Simulation summary

formula  space group  case  measured  functional  mean atomic volume [Å³ per atom]
tetragonal V₂MoZn  P4/nmm, tetragonal  -  -  r²SCAN  14.3
Fr2MoOCl5  I4mm  -  -  HISS  32.3
NbAgRu  P63/mmc  -  -  HSE  16.0
trigonal Cd₂HgZn₃S₆  P3m1, trigonal  -  -  HSE  22.7
InAl5AsSb5  P3m1  -  -  DFT-LDA  28.2
trigonal HfPtTi₂S₈  P3m1, trigonal  -  -  DFT-LDA  18.2
tetragonal TaGaAl₂  I4/mmm, tetragonal  -  -  optB88-vdW  16.1
tetragonal Sc₂Zr₂CoNiZn₂  I4mm, tetragonal  at 2 GPa  -  r²SCAN  16.8
CoN  F-43m  at 12 GPa  -  vdW-DF  9.6
monoclinic CaTi₂Se₅  C2, monoclinic  -  -  GGA-PBEsol  23.6
A15 Ta₃Au  -  -  volume = 17.78 Å³/atom (diffraction)  r²SCAN  17.7
NaKBr2  Fm-3m  -  -  GGA-PBEsol  27.7
wurtzite magnesium telluride  P6₃mc, hexagonal  at 3 GPa  MgTe (P63mc) at ambient pressure: volume = 33.00 Å³/atom (diffraction)  HSE  31.4
orthorhombic Ba₄BiAsO₈  Cmmm, orthorhombic  -  -  r²SCAN  16.7
ScRuRh2B  P4/mmm  -  -  r²SCAN  13.7
orthorhombic KNa₂SbS₂Se₂  Fmm2, orthorhombic  -  -  r²SCAN+D3(BJ)-ATM  26.3
monoclinic Y₁₀PN  P2/m, monoclinic  +3% biaxial strain in the (001) plane  -  r²SCAN+SOC  30.6
beta-erbium dihydride  Fm3̄m, cubic  -1% biaxial strain in the (110) plane  unstrained ErH2 (Fm-3m): volume = 11.20 Å³/atom (diffraction)  GGA-PBEsol  11.2
hexagonal Ti₃GaC₂  P6₃/mmc, hexagonal  -  -  PET-MAD-S 1.6 (machine-learned potential)  12.6
tetragonal NaMgSbO₄  I4̄, tetragonal  at 20 GPa  -  SCAN+rVV10  11.0
defect chalcopyrite manganese thiogallate  -  +1.5% biaxial strain in the (001) plane  unstrained MnGa2S4 (C2/c): volume = 20.77 Å³/atom (diffraction)  SevenNet-0 (machine-learned potential)  22.8
trigonal SrCa₂O₃  P3̄m1, trigonal  at 3 GPa  -  r²SCAN+rVV10  14.3
orthorhombic In₃Al₂P₃As₂  Imm2, orthorhombic  -  -  r²SCAN  24.5
monoclinic Ni₂AgAl₃  P2/m, monoclinic  -  -  r²SCAN  13.1